Simulation summary

[PET-OMat-S (machine-learned potential)] Ga4PAs2Sb (P1), P1 order with 80% unlike pairs: formation energy = -0.28 eV per atom
[BLYP] MgGa3 (Pm-3m): bulk modulus = 33 GPa
[HSE06@PBE] Ba2SrSeO6 (Fm-3m): calculated smallest direct gap = 4.545 eV
[GGA-PBE] ordered Sn0.5Ge0.5Se (Pmn21), Pm order with 100% unlike pairs (remark: doubtful: it includes the strain energy of another functional's geometry): energy relative to the Pmc21 order = 1.704 meV/atom
[GGA-PBE] BaCrSb2 (I4/mmm), +0.75% uniaxial strain along [001]: lattice constant a = 4.398 Å, lattice constant c = 25.25 Å, density = 5.886 g/cm³, mean distance to the nearest neighbour = 3.044 Å, shortest distance from Sb to its first shell of neighbours = 2.752 Å, longest distance from Sb to its first shell of neighbours = 3.110 Å
[PBE+D3(BJ)] WMoSe4 (C2/m), -4.5% uniaxial strain along [010] (remark: doubtful): mean electron effective mass = 0.46 electron masses
[DFT-LDA] Ru3NiSi8 (Cmmm): volume = 14.2 Å³ per atom
[DFT-LDA] WSnS4 (P3m1) (remark: doubtful: it includes the strain energy of another functional's geometry): formation energy = -0.51 eV per atom
[GGA-PBE] IrPt (C2/m), at 4 GPa: longest distance from Pt to its first shell of neighbours = 2.797 Å, change in volume = -1.307 %
[PBE0] SrCa2MgSi2 (Pmn21) (remark: doubtful: the step to a band edge, which was taken from another method's bands, may not hold here): calculated band gap = 0.99 eV
[r²SCAN] wurtzite GaN, +1.2% biaxial strain in the (11-20) plane: energy relative to the unstrained cell = 3.550 meV/atom, mean in-plane stress, positive in tension = 4.609 GPa
[vdW-DF2] GeSb2S4, nanosheet, on the lattice of GeSb2Se4 (remark: doubtful): density of states within about 0.2 eV of the Fermi level = 0.178 states/eV per atom
[DFT-LDA] Co3Cu2 (Immm): lattice constant a = 2.435 Å, lattice constant b = 3.513 Å, lattice constant c = 12.12 Å, density = 9.738 g/cm³, mean distance to the nearest neighbour = 2.412 Å, shortest distance from Cu to its first shell of neighbours = 2.407 Å
[PET-OMat-S (machine-learned potential)] LiZnAsO4 (I-4): elastic constant C44 = 36.04 GPa
[SevenNet-l3i5 (machine-learned potential)] tetragonal AgInS2, -3% biaxial strain in the (110) plane, other dimensions held: lowest optical phonon at the zone centre (negative if imaginary) = 23.51 cm⁻¹
[r²SCAN] V3Pb (P63/mmc), -1% biaxial strain in the (0001) plane: lattice constant a = 5.673 Å, lattice constant c = 4.560 Å, density = 9.408 g/cm³, mean distance to the nearest neighbour = 2.579 Å, shortest distance from V to its first shell of neighbours = 2.491 Å, longest distance from V to its first shell of neighbours = 3.182 Å
[GGA-PBEsol] TiAl3-type NbGa3: volume = 15.6 Å³ per atom [experiment: volume 15.65 Å³/atom (293 K, diffraction)]
[PBE+D3(BJ)] WMoS2Se2 (P-6m2), +2% uniaxial strain along [1-100] (remark: without LO-TO splitting): highest zone-center phonon frequency = 420 cm⁻¹
[GGA-PBE] cristobalite-type BAsO4, +3% uniaxial strain along [110], other dimensions held: energy relative to the unstrained cell = 2.393 meV/atom, uniaxial stress, positive in tension = 2.595 GPa
[GGA-PBE] L12 Pd3Fe: density of states within about 0.2 eV of the Fermi level = 0.915 states/eV per atom, mean Fermi velocity = 2.941 10⁵ m/s, spin polarisation near the Fermi level = -50.33 %, largest spin moment on one atom = 3.293 μB [experiment: ordered moment 3 μB (for Fe, neutron diffraction)]
[HSE] SnSSe, nanosheet (remark: doubtful): electron affinity = 4.77 eV
[GGA-PBEsol] ordered Mg0.5Zn0.5O (R-3m), -1% uniaxial strain along [0001] (remark: doubtful): birefringence (extraordinary less ordinary index) = -0.046
[GGA-PBEsol] BaPtPb (P-6m2) (remark: without LO-TO splitting): highest zone-center phonon frequency = 132 cm⁻¹
[PBE+U] Sr5CoSn3O12 (Cm): largest spin moment on one atom = 2.560 μB